First-principles data

r²SCAN+U run on NiMnP2O7 in C2 finished: net spin moment = 0.0 μB per atom
r2SCAN meta-GGA run on Nb3 Si1 in I-4 finished: bulk modulus K = 185 GPa
r²SCAN+D4 run on Bi1 Te3 Y4 in I4/mmm finished: bulk modulus K = 66 GPa
HSE06 hybrid DFT run on Dy2 Se2 Te1 in Pnma (remark: 4f levels left out) finished: calculated bandgap = 0.9 eV
r2SCAN meta-GGA run on In2 Sn1 Ti5 in I4/mmm finished: shear modulus G = 62 GPa, Young modulus = 156 GPa
r2SCAN meta-GGA run on Hg6 Pr1 in P4/mmm (remark: 4f moments left out) finished: net spin moment = 0.0 μB per atom
r2SCAN meta-GGA run on Mg1 O6 Ru2(100) in P42/mnm finished: surface energy per unit area = 1.2 J/m²
HSEsol run on Ag1 Cu1 Ga1 In1 Te4 in I-4 finished: net spin moment = 0.0 μB per atom
r²SCAN+rVV10 run on Pt1 Sb1 Si1 in Pbca finished: bulk modulus K = 140 GPa
r2SCAN meta-GGA run on ordered Ga0.25Al0.75N in Pmn21 finished: calculated lowest direct bandgap = 4.20 eV; vs lab value: Ga0.25Al0.75N (alloy, wurtzite, P63mc): band gap = 5.25 eV (film, 300 K, deep-UV photoluminescence)
Boltzmann equation in r²SCAN, with Mg's mass set to 65.4 run on Mg2ZnTe3 in Cc, temperature: 300, grain: 50, mass of: Mg, mass: 65.4 finished: r2SCAN BTE 4ph share of heat-carrying phonon scattering at T = 300 K with mass substitution on one element = 18.1 %, phonon mean free path at 50% cumulative lattice thermal conductivity at 300 K (BTE, r2SCAN, one element's mass changed) = 257.4 nm, BTE-calculated LTC along the a axis at 300 K using r2SCAN with one element assigned a different mass = 10.50 W/m·K, b-axis lattice thermal conductivity at 300 K (BTE, r2SCAN) with the atomic mass of one element changed = 9.62 W/m·K, r²SCAN Boltzmann transport lattice thermal conductivity κ_lat along c at 300 K with an artificial mass for one element = 10.36 W/m·K, average lattice thermal conductivity at 300 K for a grain size of 50 nm (BTE, r2SCAN, atomic mass of one element modified) = 2.97 W/m·K
r2SCAN meta-GGA run on Cu2 Ge1 Hg1 S3 Se1 in Cm finished: r2SCAN λep at a hole doping of 0.1 h⁺/atom = 0.26, r2SCAN logarithmically averaged phonon energy ħω_log at a doping of 0.1 holes per atom = 12.7 meV, anisotropic Tc at a doping of 0.1 holes per atom (r2SCAN) = 0.0 K, superconducting critical temperature Tc at a hole concentration of 0.1 per atom in r2SCAN = 0.0 K